Computed values

- EuCd2As2 in P-3m1: DFT (PBEsol) average volume per atom 24 Å^3/atom
- In4BP3Sb2 in Cm, No. 8: PET-OMat-S+D3(BJ) (machine-learned potential) (remark: without LO-TO splitting) highest-frequency Γ mode without LO–TO splitting 647 1/cm
- B6As in R-3m: DFT (PBE) lowest Γ-point phonon frequency excluding acoustic modes (imaginary reported as negative) 225.9 1/cm, mean high-frequency relative permittivity 7.685, orientationally averaged refractive index in the long-wavelength limit 2.772, birefringence n∥ − n⊥ relative to the optic axis 0.033
- rock-salt HfC in Fm-3m: r2SCAN meta-GGA (remark: without LO-TO splitting) highest-frequency Γ mode without LO–TO splitting 420 1/cm
- Rh2Co4CuAl7 in Amm2: DFT (PBEsol) theoretical energy gap 0.0 eV
- La2Ir2Ga3Sb3 in Cm, No. 8, -1% biaxial strain parallel to (001): DFT (PBE) average volume per atom 23 Å^3/atom
- YAl2BO6 in R32, No. 155: DFT (PBEsol) density 4.388 g/cc, avg. NN distance rNN 1.691 angstrom, unit-cell parameter a 4.900 angstrom, c 13.63 angstrom, Y-site bond length averaged over the 3 nearest neighbours 2.059 angstrom
- TaNbVN3 in P3m1, at 2 GPa: revPBE theoretical energy gap 0.0 eV
- PbSnO3 in P4mm, No. 99, same cell size and shape as PbTiO3: DFT-LDA me* 0.31 m0
- PtPdSe4 in P21/c, No. 14: r2SCAN meta-GGA (remark: doubtful: the gap is so narrow that the bands may be crossed or inverted) theoretical minimum direct energy gap 0.588 eV
- NiMo3 in P2/m, No. 10: EAM (force field) lowest Γ-point phonon frequency excluding acoustic modes (imaginary reported as negative) 123.4 1/cm
- AuInSn2 in P4mm, No. 99: PET-OMAD-S (machine-learned potential) average volume per atom 23 Å^3/atom
- Co2Ag3Cu in P2/m, No. 10, under 3 GPa: DFT (PBE) N(E) within ~0.2 eV of EF 0.880 states/eV per atom, spin polarization near EF -66.17 %, largest atomic spin magnetic moment 1.720 μ_B
- cubic BaTiO3: GW (G₀W₀@LDA) theoretical minimum direct energy gap 3.286 eV; vs experimental value: band gap 3.41 eV (thermal gap from high-temperature equilibrium conductivity (above 600 C), conductivity minimum vs PO2)
- Ru4Pt in P-3m1, No. 164, (0001) biaxial strain, ε∥ = -3%, ε⊥ = 0: PET-OMat-S (machine-learned potential) strain energy 60.44 meV atom⁻¹, average of the two in-plane principal stresses (tension taken as positive) -25.22 GPa
- FeMn3Si4 in R3, No. 146: DFT (PBEsol) magnetic moment per atom 0.3 μ_B/atom
- In2GaSb3 in Imm2, No. 44, +3.6% strain along [100], no Poisson relaxation: DFT (PBEsol) avg. NN distance rNN 2.738 angstrom, shortest center-to-vertex distance in the Ga coordination polyhedron 2.667 angstrom, maximum first-shell bond length around gallium 2.742 angstrom
- Ag3AsSe3 in R3c, No. 161, under 3 GPa: r2SCAN meta-GGA average volume per atom 22 Å^3/atom; vs experimental value: Ag3AsSe3 (R3c) at ambient pressure: volume 23.06 Å³/atom (diffraction)
- CuTa2P3F3 in Cm, No. 8: SevenNet-0 (machine-learned potential) (remark: doubtful: it includes the strain energy of another functional's geometry) formation energy per atom -1.1 eV atom⁻¹
- Sn3S2Se in C2/m, No. 12, ε_[001] = -2%, uniaxial: rev-vdW-DF2 unit-cell parameter a 11.65 angstrom, b 4.183 angstrom, c 12.24 angstrom, density 5.557 g/cc, avg. NN distance rNN 2.655 angstrom, shortest center-to-vertex distance in the Se coordination polyhedron 2.746 angstrom
- W2S3Te in Imm2, No. 44, ε_[100] = +0.5%, uniaxial: PBE+D3(BJ) average volume per atom 19 Å^3/atom
- In6AsSb5 in P3m1, +3% biaxial strain in the (0001) plane: DFT (PBEsol) strain energy 15.64 meV atom⁻¹, average of the two in-plane principal stresses (tension taken as positive) 2.419 GPa
- CdNi2O4 in Fd-3m, No. 227, +1.5% biaxial strain parallel to (110): DFT (PBEsol) N(E) within ~0.4 eV of EF 0.541 states/eV per atom, spin polarization near EF 68.17 %, largest atomic spin magnetic moment 0.766 μ_B, strain energy 2.744 meV atom⁻¹, average of the two in-plane principal stresses (tension taken as positive) 2.961 GPa
- NiCu2 in I4/mmm, No. 139, (001) biaxial strain, ε∥ = +1.6%, ε⊥ = 0: DFT (PBE) avg. NN distance rNN 2.537 angstrom, shortest center-to-vertex distance in the Ni coordination polyhedron 2.537 angstrom, maximum first-shell bond length around nickel 2.579 angstrom